At the PET-OMat-S (machine-learned potential) level, Nb3W3C5 in Cm (+2.4% uniaxial strain along [100]) shows a volume of 12.0 A^3/atom.
At the PET-OMAD-S+D3(BJ) (machine-learned potential) level, GaIn3Te2Se2 in P3m1, #156 shows a softest optical mode frequency at q = 0 (negative if unstable) of 13.63 cm^-1.
At the DFT-PBEsol level, LiCuBi2S6 in R3 (+2.4% biaxial strain in the (0001) plane) shows a theoretical E_gap of 0.00 eV.
According to DFT-r2SCAN, β-PbCsI3 has a crystal density of 4.837 g/cm3, an average nearest-neighbor distance of 3.356 Å, a lattice constant a of 8.750 Å, a lattice parameter c of 6.464 Å and an average distance from the Pb site to its 6 nearest neighbors of 3.208 Å. In the lab, it shows a = 8.827, c = 6.299 Å (β, tetragonal perovskite, high-temperature phase).
At the PET-OMat-S (machine-learned potential) level, Pt3FeCo4 in I4/mmm, #139 (+1% (001) biaxial strain) shows an energy relative to the unstrained structure of 2.153 meV per atom and a mean in-plane stress (negative in compression) of 2.601 GPa.
According to DFT-PBEsol, FeSe in P6_3/mmc, #194 has a volume of 14.7 A^3/atom. Experiment gives it a volume of 17.06 Å³/atom (diffraction).
At the MACE-MPA-0 (machine-learned potential) level, MnY2Se4 in P3m1, #156 (at 1.5 GPa) shows a volume of 31.7 A^3/atom.
According to PET-MAD-S 1.6 (machine-learned potential), Cu2ZnSnS4 in I-4 has a volume of 19.9 A^3/atom. As measured, Cu2ZnSnS4 (I-4) has a volume of 20.02 Å³/atom (293 K, diffraction).
According to DFT-PBE, cubic MoSrO3 in Pm-3m, #221 has a formation energy per atom of -2.40 eV per atom. Experimentally, MoSrO3 (Pm-3m) has a formation enthalpy of -306 kcal/mol (298 K).
At the DFT-PBE level, AlGa2As3 in I-4m2, #119 shows a softest optical mode frequency at q = 0 (negative if unstable) of 72.77 cm^-1.
At the r2SCAN+rVV10 level, hcp Y (+0.75% [11-20] uniaxial strain) shows a theoretical E_gap of 0.00 eV. In the lab, unstrained Y (α, P63/mmc) shows a band gap of 0 eV (a metal, no gap).
At the DFT (LDA) level, AlYAs2 in P4/mmm, #123 (keeping the ScAlAs2 lattice) shows a C33 of 270.1 GPa, a C44 of 18.09 GPa and a Poisson's ratio (Voigt–Reuss–Hill average) of 0.323.
According to DFT (LDA), Ge2SbInS5 in P3m1, #156 (remark: doubtful: it includes the strain energy of another functional's geometry) has a formation energy per atom of -0.42 eV per atom.
At the PET-OMat-S (machine-learned potential) level, GaIn2As3 in I-4m2, #119 (+2.4% (001) biaxial strain) shows an energy relative to the unstrained structure of 7.105 meV per atom and a mean in-plane stress (negative in compression) of 1.650 GPa.
At the DFT-r2SCAN level, MgCdS2 in R-3m shows a theoretical E_gap of 1.93 eV.
According to DFT-PBEsol, Ga8NAs4Sb3 in P3m1, #156 has a formation energy per atom of -0.09 eV per atom.
At the DFT-HSE06 level, PbVO3 in P4mm (spins alternating (110) planes) shows a theoretical E_gap of 2.93 eV.
At the MACE-MPA-0 (machine-learned potential) level, Cu5MgO6 in P3m1, #156 (remark: without LO-TO splitting) shows a highest optical phonon frequency at Γ of 540 cm^-1.
According to MACE-MPA-0 (machine-learned potential), VZr2N3 in C2/m, #12 has a formation energy per atom of -1.45 eV per atom.
According to DFT-r2SCAN, Zn2La in Imma, #74 (+0.8% (001) biaxial strain) has a d_max from La to its first coordination shell of 3.904 Å and a strain component in the direction normal to (001) of -1.119 %.
According to DFT (LDA), B1 ScSb (+2% [001] uniaxial strain) has a volume of 24.2 A^3/atom. Measurements on unstrained ScSb (Fm-3m) find a volume of 24.87 Å³/atom (diffraction).
At the revPBE level, zinc-blende GaAs in F-43m, #216 (-1.5% (001) biaxial strain) shows an energy relative to the unstrained structure of 3.629 meV per atom and a mean in-plane stress (negative in compression) of -1.619 GPa.
According to DFT-r2SCAN, 27R-SiC (+3% (0001) biaxial strain) has an electron effective mass m* of 0.38 m0. As measured, unstrained SiC (phase not stated) has an electron mass of 0.6 m_e.
According to PBE+SOC, In5SbAs4 in Cm, #8 (remark: doubtful: it includes the strain energy of another functional's geometry) has a formation energy per atom of -0.23 eV per atom.
At the PET-OMat-S (machine-learned potential) level, Al5AsSb4 in R3m, #160 (+1% (0001) biaxial strain) shows a volume of 29.3 A^3/atom.
At the PBE+D3(BJ) level, TiZrS4 in P-3m1, #164 shows a G_VRH of 31.09 GPa, a Young's modulus (Voigt–Reuss–Hill average) of 74.50 GPa, a C11 of 140.4 GPa, a C12 of 27.55 GPa, a C13 of 8.27 GPa and a C33 of 50.92 GPa.
According to DFT-PBEsol, TiHf3B4 in Cmmm, #65 (at 9 GPa) has a lattice constant a of 6.576 Å, a b of 9.312 Å, a lattice parameter c of 3.302 Å, a crystal density of 10.29 g/cm3, an average nearest-neighbor distance of 2.295 Å and a shortest center-to-vertex distance in the Hf coordination polyhedron of 2.330 Å.
At the rev-vdW-DF2 level, Hf2WMo3N6 in P3m1 (at 2 GPa) shows a density of electronic states g(E) within roughly 0.4 eV on either side of the Fermi level of 0.359 states/eV per atom.
According to HSE06@PBE, Rb2TeCl3I3 in R3m, #160 has a theoretical direct band gap of 2.861 eV.
At the MACE-MPA-0+D3(BJ) (machine-learned potential) level, TiMgO3 in P4mm, #99 (remark: doubtful: the cell is unstable against strain in DFT) shows a C11 of 172.3 GPa, a C12 of 40.15 GPa, a C13 of 42.42 GPa, a C33 of 96.86 GPa and a C44 of -85.07 GPa.
According to PW91, rutile SnO2 (-1.5% [100] uniaxial strain) (remark: without LO-TO splitting) has a highest optical phonon frequency at Γ of 727 cm^-1. Measurements on unstrained SnO2 (rutile, P42/mnm) find a highest zone-centre phonon of 782 cm⁻¹ (single crystal, B2g).
At the DFT-PBEsol level, ZrVCN in P4/mmm (on the lattice of ZrNbCN) shows a C12 of 101.0 GPa, a C13 of 77.47 GPa, a C33 of 331.2 GPa, a C44 of 134.1 GPa, a Poisson's ratio (Voigt–Reuss–Hill average) of 0.187 and a polycrystalline longitudinal sound velocity of 7.831 km s⁻¹.